Computed values

When Au3Sn2Bi in P21/m is calculated with PBEsol, the θD from elastic constants is 105.3 K.
We ran rVV10 on Sn-site Ti in orthorhombic CuSbSnS₄ in Imma, orthorhombic (1 in 4) (remark: doubtful: it includes the strain energy of another functional's geometry) and found that its substitutional energy is -2.86 eV.
We ran HSE06 on CdV2O6 in Amm2 and found that its unit-cell edge length a is 5.173 angstrom, its cell parameter along the b axis is 5.888 angstrom, its unit-cell edge length c is 10.19 angstrom, its density ρ is 3.321 g/cc, its average nearest-neighbor distance ⟨dNN⟩ is 1.770 angstrom and its average distance from V to the nearest atom is 1.595 angstrom. Experimentally, CdV2O6 (C2/m) has a density of 4280 kg/m³, or 4.28 g/cm³.
We ran HSEsol+SOC on a (101̄0)-oriented surface of trigonal TaMo₅ in P3̄m1, trigonal (11.6 Å film) and found that its density of states within about 0.2 eV of the Fermi energy is 0.495 states/eV per atom.
When tetragonal Ba₂Au₇Sn in P4̄m2, tetragonal is calculated with r2SCAN+SOC, the density of states within about 0.4 eV of the Fermi energy is 0.353 states/eV per atom.
When the neutral Zr vacancy in tetragonal ZrTi₃Au₄ in P4mm, tetragonal (32-atom cell, from the pure elements) is calculated with r2SCAN, the defect formation enthalpy ΔHf is 2.99 eV.
When rhombohedral SrMgAuAg in R3m, rhombohedral is calculated with PET-OMAD-S (machine-learned potential) (remark: without LO-TO splitting), the highest optical phonon frequency at Γ is 258 cm-1.
We ran PET-OMat-S (machine-learned potential) on NiAgCu2 in R-3m and found that its ΔEf is 0.12 eV/atom.
When a (0 1 0)-oriented surface of monoclinic HfTaNiSi₂ in C2/m, monoclinic (3.8 Å film) is calculated with LDA, the density of states within about 0.2 eV of the Fermi energy is 0.580 states/eV per atom.
We ran PET-OMat-S (machine-learned potential) on a neutral Cu interstitial in CsB3H3 in Fm-3m (28-atom cell, from the pure elements) and found that its defect formation enthalpy ΔHf is 2.01 eV.
When a (1 0 0)-oriented surface of monoclinic Pt₃Cu₄ in C2/m, monoclinic (10.4 Å film) is calculated with PET-OMAD-S (machine-learned potential), the surface energy σ is 1.84 J/m².
We ran r2SCAN+rVV10 on Ca2Au4Zn3Ga in C222 and found that its density of states within about 0.4 eV of the Fermi energy is 0.399 states/eV per atom.
When Y9ZnGa2 in Cmmm is calculated with PET-MAD-S 1.6 (machine-learned potential), the ΔEf is -0.29 eV/atom.
When a (112̄0)-oriented surface of rhombohedral YCo₂Zn in R3m, rhombohedral (8.0 Å film) is calculated with r2SCAN (remark: doubtful), the workfunction is 3.95 eV.
When monoclinic Ca₂Pt₂In in C2/c, monoclinic is calculated with BEEF-vdW, the ΔEf is -0.87 eV/atom.
When a (0 1 0)-oriented surface of orthorhombic Au₃Sb₂ in Pbam, orthorhombic (12.6 Å film) is calculated with MVS, the workfunction is 4.62 eV.
We ran r2SCAN+SOC on Ga-site Si in triclinic In₃GaNAs₃ in P1, triclinic (1 in 4) and found that its density of states within about 0.4 eV of the Fermi energy is 0.098 states/eV per atom.
We ran r2SCAN on a neutral Ag vacancy in Pt4AgZn5 in P4/mmm (40-atom cell) and found that its mean outward displacement of first-shell atoms from the defect site is -0.029 angstrom and its maximum host-atom displacement is 0.069 angstrom.
When Mg-site Co in periclase (MgO) (1 in 27) is calculated with PBEsol (remark: doubtful: the run may have ended in a false, metastable or unconverged electronic or spin state), the substitutional energy is 4.70 eV.
When rhombohedral TiCo₃ in R3̄m, rhombohedral is calculated with r2SCAN (remark: doubtful), the unit-cell edge length a is 5.068 angstrom, the unit-cell edge length c is 18.79 angstrom, the density ρ is 8.030 g/cc, the average nearest-neighbor distance ⟨dNN⟩ is 2.482 angstrom and the minimum interatomic distance is 2.443 angstrom.
When a (1 0 0)-oriented surface of monoclinic La₅Ir₂Zn₅ in C2/m, monoclinic (5.7 Å film) is calculated with MS-PBEl, the density of states within about 0.2 eV of the Fermi energy is 0.714 states/eV per atom.
We ran PET-OMat-S (machine-learned potential) on Cd3Zn3Te2S2Se2 in Cm and found that its ΔEf is -0.58 eV/atom.
We ran HISS on the (010) surface of P4N6O in Pnnm (6.9 Å film) and found that its electron affinity χ is 3.62 eV.
We ran r2SCAN+D3(BJ) on Sn substituting for In in Mg2Pd9In in P4/mmm (1 in 4) and found that its density of states within about 0.4 eV of the Fermi energy is 0.780 states/eV per atom.
When monoclinic SnSeS in Pc, monoclinic is calculated with GLLB-SC, the theoretical band gap is 2.64 eV. In experiments on SnSeS (alloy, P-3m1), the band gap is 1.59 eV (nanostructure, diffuse reflectance).
When Ba2SrMnSO5 in I4mm is calculated with HSE06, the magnetic moment per atom is 0.10 μB per atom.
We ran HSE06 on the (11-20) surface of AlBN2 in R3m (4.3 Å film) and found that its theoretical band gap is 2.34 eV.
When tetragonal Ca₂BiF in P4/nmm, tetragonal is calculated with r2SCAN, the directionally averaged hole effective mass (harmonic mean) is 0.347 m_e.
We ran PBEsol on a (1 0 0)-oriented surface of tetragonal ErFe₂Si₂ in I4/mmm, tetragonal (5.8 Å film) and found that its magnetic moment per atom is 1.09 μB per atom.
We ran r2SCAN on tetragonal TaTi₁₉Rh₁₂ in I4/mmm, tetragonal and found that its density of states within about 0.4 eV of the Fermi energy is 0.795 states/eV per atom.
When monoclinic YScInN₃ in P2/m, monoclinic is calculated with HSE06, the theoretical width of the largest electronic gap close to EF is 2.136 eV and the theoretical HOMO-LUMO gap is 2.136 eV.
We ran revPBE0 on Ag2MnSnS4 in I-4 and found that its theoretical width of the largest electronic gap close to EF is 2.645 eV, its theoretical HOMO-LUMO gap is 2.645 eV and its maximum local spin moment is 4.500 Bohr magnetons. When Ag2MnSnS4 (monoclinic) is measured, the band gap is 2.0 eV.